First-principles data

SrCaZrTiO6 (P-42c) was studied in rigid-ion Morse (force field), where its cell volume per atom equals 13 A^3/atom.

Within MACE-MPA-0 (machine-learned potential), NbSTe (P-6m2) (remark: doubtful: it includes the strain energy of another functional's geometry) is found to have a heat of formation of -0.7 eV/atom.

TaRu3 (Pm-3m) (+0.5% uniaxial strain along [110]) was studied in DFT (PBEsol), where its calculated VBM–CBM gap equals 0.0 eV.

VPt3 (Pm-3m) was studied in DFT (PBE) (remark: without LO-TO splitting), where its highest Γ-point phonon frequency equals 181 1/cm.

SiSeBr2 (C2/m) was studied in rVV10, where its density of electronic states g(E) within roughly 0.2 eV on either side of the Fermi level equals 0.280 states/eV per atom.

Experimentally, CrN (Fm-3m) has a Young's modulus of 400 GPa (298 K). Experimentally, CrN (Fm-3m) has a C11 of 540 GPa (film, X-ray diffraction strain analysis of a polycrystalline coating). Within DFT (PBE), rock-salt chromium nitride (Fm-3m) (remark: not the ground state) is found to have a density of electronic states g(E) within roughly 0.2 eV on either side of the Fermi level of 1.159 states/eV per atom, a ⟨vF⟩ of 2.149 10⁵ m/s, a spin polarisation of the electronic states near the Fermi level of 71.50 %, an arithmetic mean of the Voigt and Reuss shear moduli of 103.4 GPa, a Young's modulus (Voigt–Reuss–Hill average) of 264.4 GPa and a C11 of 371.8 GPa.

Experiment gives Ta2Se8I (I422) a = 9.532, c = 12.761 Å. Ta2Se8I (I422) was studied in DFT (PBE), where its lattice parameter a equals 9.769 Å, its lattice parameter c equals 12.97 Å, its crystallographic density Dx equals 6.012 g/cm³, its mean nearest-neighbor separation equals 2.544 Å, its minimum distance from I to its nearest neighbors equals 3.317 Å and its longest I–X distance (X = first-shell neighbor) equals 3.317 Å.

A two-dimensional (2D) nanosheet of Sb2Ge3O9 (uniaxial strain of +1.5% in the sheet plane, transverse to the shortest primitive vector, no Poisson relaxation) was studied in DFT-LDA, where its effective mass of electrons equals 5.35 m0.

Pb2SnTiO6 (P4/mmm) was studied in DFT (PBE), where its cell volume per atom equals 13 A^3/atom.

Within DFT (PBE), Pb4SnSe5 (I4/mmm) (+1.6% uniaxial deformation along [001], cell otherwise fixed) is found to have a mean nearest-neighbor separation of 3.090 Å, a minimum distance from Se to its nearest neighbors of 3.080 Å and a longest Se–X distance (X = first-shell neighbor) of 3.201 Å.

Within DFT (PBE), In2PAs (P-4m2) (at 1 GPa) (remark: without LO-TO splitting) is found to have a highest Γ-point phonon frequency of 286 1/cm.

Within DFT (PBE), PbCaZr2O6 (P4/mmm) is found to have a calculated lowest direct bandgap of 2.873 eV.